Within DFT (PBEsol), Zn3Cu2PtZr3 in P-62m is found to have a bulk modulus of 131 GPa. BaCdIn3 in I-4m2 (+1% uniaxial strain along [100]) was studied in PET-MAD-S 1.6 (machine-learned potential), where its volume equals 29.5 Å³/atom. MoW2TaN4 in Pmm2 was studied in PET-MAD-S 1.6 (machine-learned potential), where its bulk modulus equals 298 GPa. Within PET-OMat-S (machine-learned potential), Zn4ScCa in F-43m is found to have a lowest optical phonon at the zone centre (negative if imaginary) of 91.71 cm⁻¹. argyrodite Li6PO5Cl was studied in DSH, where its calculated band gap equals 9.61 eV. WVTiSi6 in Fmm2 was studied in PET-MAD-S 1.6 (machine-learned potential), where its shear modulus (Hill average) equals 135.0 GPa, its Young's modulus (Hill average) equals 319.6 GPa, its Poisson's ratio (Hill average) equals 0.183, its longitudinal speed of sound in a polycrystal equals 7.425 km/s, its transverse speed of sound in a polycrystal equals 4.623 km/s and its elastic Debye temperature equals 642.2 K. MgSb2O6 (magnesium antimonate) in P-31m was studied in r2SCAN meta-GGA (remark: doubtful), where its hole mass (harmonic mean over directions) equals 3.088 m_e. Within r2SCAN meta-GGA, InCuMgTe3 in Cm is found to have a volume of 31.5 Å³/atom. Within r2SCAN meta-GGA, Zn2PdY3 in P-3m1 is found to have a resistivity times mean free path, ρλ (along c) of 17.73 10⁻¹⁶ Ω m². Within r2SCAN meta-GGA, Rh4TiAg3 in P4/mmm is found to have a density of states within about 0.2 eV of the Fermi level of 1.226 states/eV per atom. BN (boron nitride) in P-6m2 (P = 4.5 GPa) was studied in r2SCAN+rVV10, where its lowest optical phonon at the zone centre (negative if imaginary) equals 79.08 cm⁻¹. CdZn2MgTe2Se2 in Pm was studied in GW (G₀W₀@HSE06), where its calculated band gap equals 1.94 eV. Within r2SCAN meta-GGA, In4NP2Bi in Pmm2 (remark: doubtful: differences from other cells or methods may come from unequal k-meshes, smearings or other settings; without LO-TO splitting) is found to have a highest zone-center phonon frequency of 393 cm-1. Measurements on unstrained Ni3Mn (Pm-3m) find a volume of 11.60 Å³/atom (diffraction). Within TM, Cu3Au-type Ni3Mn (under uniaxial strain of -2% in the [001] direction) is found to have a volume of 10.9 Å³/atom. Within DFT (PBEsol), BaCa3S4 in P4/mmm (remark: doubtful) is found to have a hole mass (harmonic mean over directions) of 0.625 m_e. Zn2Pb3S5 in C2/m was studied in PET-OMAD-S (machine-learned potential), where its volume equals 24.2 Å³/atom.